{"formula": "CaMg2Pd3", "sg": "P4/mmm", "case": "on the lattice of CaMg2Ag3", "xc": "DFT-r2SCAN", "density of states within about 0.2 eV of the Fermi energy [states/eV per atom]": 0.389}
{"formula": "KNa₂LaI₆", "sg": "No. 146", "xc": "DD-RSH-CAM", "calculated direct band gap [eV]": 5.905}
{"formula": "Al5N4Sb", "sg": "R3m", "xc": "PET-MAD-S 1.6 (machine-learned potential)", "remark": "doubtful: the cell is unstable against strain in DFT", "elastic stiffness constant C44 [GPa]": 0.52, "Hill-averaged Poisson ratio": 0.374}
{"formula": "HfPdAgAl", "sg": "No. 216", "xc": "GAM", "V/N [Å³/atom]": 17.4}
{"formula": "FeAl", "sg": "No. 221", "xc": "optB86b-vdW", "remark": "doubtful: the cell isn't fully relaxed", "calculated E_g [eV]": 0.00, "measured": "band gap 0 eV (metallic, no gap)"}
{"formula": "Lu₂Hf₂O₅Se₂", "sg": "No. 139", "case": "cell parameters taken from La₂Hf₂O₅Se₂", "xc": "DD-RSH-CAM", "calculated E_g [eV]": 3.86}
{"formula": "NiSi2P3", "sg": "Imm2", "case": "+3% uniaxial strain along [100], other dimensions held", "xc": "MACE-MPA-0 (machine-learned potential)", "E_strain [meV atom⁻¹]": 6.000, "applied uniaxial stress (σ > 0 for tension) [GPa]": 3.670}
{"formula": "MnPb", "sg": "No. 198", "xc": "DFT-r2SCAN", "lowest q = 0 optical phonon frequency ν_opt (minus sign if imaginary) [1/cm]": 20.03}
{"formula": "InCuSe₂", "sg": "No. 166", "case": "cell parameters taken from YCuSe₂", "xc": "optPBE-vdW", "lowest q = 0 optical phonon frequency ν_opt (minus sign if imaginary) [1/cm]": 63.28}
{"formula": "monoclinic ScOF", "sg": "P21/c", "xc": "DFT-PBEsol", "remark": "without LO-TO splitting", "highest-frequency Γ mode without LO–TO splitting [1/cm]": 663}
{"formula": "BiP3O4F4", "sg": "P1", "xc": "r2SCAN+D3(BJ)", "crystal density [g/cm³]": 3.974, "average nearest-neighbor distance [angstrom]": 1.666, "cell length a [angstrom]": 5.122, "b lattice parameter [angstrom]": 6.120, "cell length c [angstrom]": 6.872, "mean Bi-site bond distance (CN = 3) [angstrom]": 2.165}
{"formula": "TiGe", "sg": "P63/mmc", "xc": "DFT-HSE06", "V/N [Å³/atom]": 17.7}
{"formula": "ordered Cs₀.₅K₀.₅BeBr₃", "sg": "No. 8", "case": "under biaxial strain of -0.75% in the (100) plane", "xc": "MN12-SX", "calculated direct band gap [eV]": 4.872}
{"formula": "Lu2AsBi", "sg": "R-3m", "xc": "optB88-vdW", "density of states within about 0.2 eV of the Fermi energy [states/eV per atom]": 0.174, "average electron speed at the Fermi level [10⁵ m/s]": 6.890}
{"formula": "InAl3P3As", "sg": "P3m1", "xc": "DFT-HSE06", "lowest q = 0 optical phonon frequency ν_opt (minus sign if imaginary) [1/cm]": 58.99}
{"formula": "LiO", "sg": "No. 187", "case": "[0001], [11-20] shear strain component = +1.5%", "xc": "EV93", "calculated direct band gap [eV]": 2.853, "measured": "unstrained LiO (P63/mmc): optical gap 3.0 eV (powder, 295 K, UV/Vis diffuse reflectance)"}
{"formula": "TiPt₃S₆Te₂", "sg": "No. 156", "xc": "r2SCAN+rVV10", "total magnetic moment per atom [Bohr magnetons per atom]": 0.04}
{"formula": "AlB2-type ZrB₂", "sg": "No. 191", "case": "under biaxial strain of +0.5% in the (10-10) plane", "xc": "DFT-PBEsol", "lowest q = 0 optical phonon frequency ν_opt (minus sign if imaginary) [1/cm]": 452.4}
{"formula": "K₄CuP₂S₈", "sg": "No. 2", "xc": "r2SCAN+rVV10", "highest spin magnetic moment among all atomic sites [Bohr magnetons]": 0.393}
{"formula": "La₄AsPI₄", "sg": "No. 12", "xc": "vdW-DF3-opt1", "E_form [eV atom⁻¹]": -1.81}
{"formula": "AgC₂N₃", "sg": "No. 62", "case": "under biaxial strain of +2% in the (001) plane", "xc": "DFT-HSE06", "calculated E_g [eV]": 4.98}
{"formula": "TiVB₄", "sg": "No. 71", "xc": "DFT-r2SCAN", "V/N [Å³/atom]": 8.1}
{"formula": "YAuSi", "sg": "No. 186", "xc": "DFT (LDA)", "remark": "doubtful: it relaxed to a cell whose proportions differ from the given one's by over 8%", "E_form [eV atom⁻¹]": -0.94}
{"formula": "beta-Ag₂CdI₄", "sg": "No. 121", "case": "under biaxial strain of +2.4% in the (100) plane", "xc": "PET-OMat-S (machine-learned potential)", "E_strain [meV atom⁻¹]": 1.682, "average of the two in-plane principal stresses (tension taken as positive) [GPa]": 0.281}
{"formula": "ordered As₂Se₁.₅Te₁.₅", "sg": "No. 8", "case": "-3% biaxial (100) strain at constant perpendicular cell length", "xc": "rVV10", "remark": "without LO-TO splitting", "highest-frequency Γ mode without LO–TO splitting [1/cm]": 223}
{"formula": "Cs2Sn2O3", "sg": "R-3m", "xc": "MACE-MPA-0 (machine-learned potential)", "lowest q = 0 optical phonon frequency ν_opt (minus sign if imaginary) [1/cm]": 15.78}
{"formula": "Sc₃GeO", "sg": "No. 221", "xc": "DFT-r2SCAN", "crystal density [g/cm³]": 4.595, "average nearest-neighbor distance [angstrom]": 2.340, "cell length a [angstrom]": 4.323, "mean Ge-site bond distance (CN = 12) [angstrom]": 3.056}
{"formula": "KAgSe", "sg": "No. 194", "xc": "DFT-r2SCAN", "lowest q = 0 optical phonon frequency ν_opt (minus sign if imaginary) [1/cm]": 45.49}
{"formula": "Mg3BeS4", "sg": "R-3m", "xc": "PET-MAD-S 1.6 (machine-learned potential)", "V/N [Å³/atom]": 16.3}
{"formula": "NiAu₄", "sg": "No. 87", "xc": "EAM (force field)", "maximum phonon frequency at Γ (simulation cell) [1/cm]": 152.6}
{"formula": "NbMoV4", "sg": "I-4m2", "xc": "DFT-HSE06", "V/N [Å³/atom]": 14.4}
{"formula": "YAlO₃", "sg": "No. 185", "xc": "DFT-PBEsol", "E_form [eV atom⁻¹]": -3.33, "measured": "YAlO3 (perovskite, Pnma): formation enthalpy -1813.4 kJ/mol (298 K)"}